First-principles data

A neutral missing Au atom (VAu) (next to 10 Au and 2 Sn) in zeta′-SnAu5 (24-atom cell, Sn-rich growth conditions) was studied in DFT-PBEsol (remark: doubtful), where its formation energy E_f equals 0.4 eV.
Within DFT-PBEsol, GaAlPSb (space group R3m) is found to have a N(E) within ~0.4 eV of E_F of 0.053 states/eV per atom.
SnS2 (space group I4_1/amd) was studied in PW91, where its calculated largest energy gap near the Fermi level equals 1.153 eV and its calculated highest occupied to lowest unoccupied eigenvalue gap equals 1.153 eV. Experimentally, SnS2 (berndtite, P-3m1) has a band gap of 2.1 eV.
Within DFT-PBE, the (10-10) surface of wurtzite ZnO (space group P63mc) (14.2 Å film) is found to have an electron affinity of 5.0 eV. Measurements on it find an electron affinity of 4.6 eV (single crystal, (10-10) face, sputtered and annealed, extrapolated to time zero after annealing, ARUPS).
Within DFT-PBEsol, a sheet of Sn2MgCdO4 (remark: doubtful) is found to have an electron affinity of 3.5 eV.
Within rev-vdW-DF2, a neutral H vacancy in TiH (space group Fm-3m) (54-atom cell, H-rich) (remark: doubtful: it includes the strain energy of another functional's geometry) is found to have a formation energy E_f of 0.8 eV.
Within vdW-DF, WMoO6 (space group Pm) is found to have an average electron effective mass of 0.92 m_e.
GaAlIn2O6 (space group Cm) was studied in DFT-PBEsol, where its mean nearest-neighbour (NN) distance of gallium for a coordination number of 4 equals 1.883 Å and its mean nearest-neighbour (NN) distance of aluminum for a coordination number of 4 equals 1.923 Å.
A neutral missing Ga atom (VGa) in AlGaS3 (space group R3c) (40-atom simulation cell, with respect to the elemental phases) was studied in MACE-MPA-0+D3(BJ) (machine-learned potential), where its formation energy E_f equals 3.2 eV.
Within MACE-MPA-0 (machine-learned potential), D0a Ni3Nb is found to have a heat of formation of -0.3 eV atom⁻¹. Measurements on it find a formation enthalpy of -127.2 kJ/mol, or -0.3296 eV/atom (powder, calorimetry).
A neutral missing B atom (VB) (site 2 of 2) in rhombohedral MoB2 (24-site supercell) was studied in DFT-PBEsol, where its mean radial shift ⟨Δr⟩ of the defect's first neighbours (negative if inward) equals -0.061 Å and its largest displacement magnitude among host-lattice atoms equals 0.062 Å.
Within DFT-PBEsol, the (100) face of Ti5ZrN6 (space group C2/m) (6.4 Å thin film) is found to have a specific surface energy of 1.7 J m-2.
Within DFT-PBEsol, a neutral missing N atom (VN) (next to 3 In, 1 Sc and 2 Y) in In2Sc2YN5 (space group C2/m) (30-site supercell) is found to have a mean radial shift ⟨Δr⟩ of the defect's first neighbours (negative if inward) of 0.018 Å and a largest displacement magnitude among host-lattice atoms of 0.138 Å.
The (110) face of rock-salt RbH (space group Fm-3m) (12.6 Å thin film) was studied in revPBE+D3(BJ), where its specific surface energy equals 0.4 J m-2.
A film, in (10-11) orientation, of Sb (roughly 11 Å in thickness, outermost Sb sites occupied by Bi) was studied in DFT-PBE (remark: doubtful: a label or description may not fit the structure that was computed), where its WF equals 4.0 eV.
A neutral missing As atom (VAs) (site 2 of 2) in TiP-type ZrAs (space group P6_3/mmc) (32-atom cell, As-rich growth conditions) was studied in DFT (LDA) (remark: doubtful: it includes the strain energy of another functional's geometry), where its formation energy E_f equals 4.0 eV.
A (0001) film of AuAg3 (about 10 Å thick, with Cu for the outermost Ag) was studied in DFT-PBE (remark: doubtful), where its N(E) within ~0.2 eV of E_F equals 0.249 states/eV per atom.
Within DFT-PBEsol, the (010) face of GaInAl2Te3Se (space group Immm) (5.8 Å thin film) is found to have a WF of 4.1 eV.
A film, in (100) orientation, of AlAu (film thickness ~13 Å) was studied in DFT-PBE, where its WF equals 4.3 eV.
Within rev-vdW-DF2, In substituting for Zn in Li2ZnGe (space group F-43m) (1 in 8) (remark: doubtful: it includes the strain energy of another functional's geometry) is found to have a substitutional energy of 1.1 eV.
Within DFT (r2SCAN), the (11-20) surface of Mg3P2 (space group P-3m1) (6.2 Å film) (remark: doubtful: it includes the strain energy of another functional's geometry) is found to have a specific surface energy of 1.0 J m-2.
A neutral Si vacancy (site 1 of 12) in GeSi6 (space group Cm) (42-atom cell, Si-rich) was studied in DFT (r2SCAN) (remark: doubtful), where its formation energy E_f equals 3.2 eV.
zinc-blende ZnS (space group F-43m) was studied in DFT (LDA), where its calculated largest energy gap near the Fermi level equals 2.128 eV and its calculated highest occupied to lowest unoccupied eigenvalue gap equals 2.128 eV. Measurements on it find a band gap of 3.8 eV (cubic, single crystal).
Within DFT (r2SCAN), a neutral missing Te atom (VTe) (site 2 of 2) in a sheet of As2Te3 (30-site supercell) is found to have a VBM depth below vacuum of 5.1 eV.